{"compound": "cubic Cr", "space_group": "Im3̄m, No. 229", "method": "r²SCAN+D3", "lattice constant a [Å]": 2.938, "experiment": "a = 2.88 Å (bcc, 298 K)"}
{"compound": "tetragonal MnPb₂O₄", "space_group": "P4̄2₁c, No. 114", "method": "rVV10", "formation energy [eV/atom]": -1.56}
{"compound": "monoclinic KB₃O₅", "space_group": "P2₁/c, No. 14", "method": "DFT (PBE)", "volume [Å³/atom]": 12.6}
{"compound": "1T-PdTe₂", "method": "BLYP", "volume [Å³/atom]": 28.4, "experiment": "volume 23.90 Å³/atom (113 K, diffraction)"}
{"compound": "layered perovskite Nb₂Sr₂O₇", "space_group": "Cmc2₁, No. 36", "method": "revPBE", "volume [Å³/atom]": 14.7, "experiment": "volume 13.58 Å³/atom (diffraction)"}
{"compound": "1T-TiTe₂", "space_group": "P3̄m1, No. 164", "method": "PBE+D3", "lattice constant a [Å]": 3.697, "lattice constant c [Å]": 6.384, "experiment": "a = 3.764 Å (CdI2 type, X-ray diffraction)"}
{"compound": "thiospinel V₂CuS₄", "method": "revPBE+D3", "spin moment of Cu [μB]": 0.00, "spin moment of V [μB]": 1.04}
{"compound": "B1 AgF", "method": "r²SCAN-L", "TO phonon at Γ [cm⁻¹]": 184, "experiment": "zone-centre TO phonon 5.1 THz (NaCl structure)"}
{"compound": "hexagonal Fe₂BP₃O₁₂", "space_group": "P6₃/m, No. 176", "method": "HSE06 hybrid DFT", "calculated least direct gap [eV]": 4.19}
{"compound": "rock salt LiCl", "method": "RPBE", "electronic permittivity": 2.81, "experiment": "electronic permittivity 2.78"}
{"compound": "trigonal Al₃Pt₂", "space_group": "P3̄m1, No. 164", "method": "DFT (PBEsol)", "lattice constant c [Å]": 5.184, "experiment": "a = 4.207, c = 5.173 Å (Ni2Al3 type, powder XRD with LaB6 standard)"}
{"compound": "cubic GaZrPd₂", "space_group": "Fm3̄m, No. 225", "method": "PET-MAD (a learned potential that was trained on r²SCAN), at its own relaxed structure and not DFT's", "formation energy [eV/atom]": -0.75}
{"compound": "CaC2-type BaC₂", "method": "DFT (PBE)", "volume [Å³/atom]": 23.3}
{"compound": "ilmenite-type BiNaO₃", "method": "vdW-DF2", "lattice constant a [Å]": 5.785, "lattice constant c [Å]": 16.067, "experiment": "a = 5.56, c = 16.02 Å (diffraction)"}
{"compound": "face-centered cubic Ir", "method": "r²SCANh", "isotropic shear modulus [GPa]": 258, "isotropic Young's modulus [GPa]": 636, "isotropic Poisson's ratio": 0.232, "elastic constant C11 [GPa]": 672, "elastic constant C12 [GPa]": 258, "elastic constant C13 [GPa]": 258, "experiment": "shear modulus 209.9 GPa, Young's modulus 528 GPa (fcc, 293 K), Poisson's ratio 0.26 (fcc, 293 K), C11 580 GPa (single crystal, 300 K), C12 242 GPa (single crystal, 300 K)"}
{"compound": "C15 Co₂Zr", "method": "DFT (PBE)", "volume [Å³/atom]": 13.7, "experiment": "volume 13.89 Å³/atom (diffraction)"}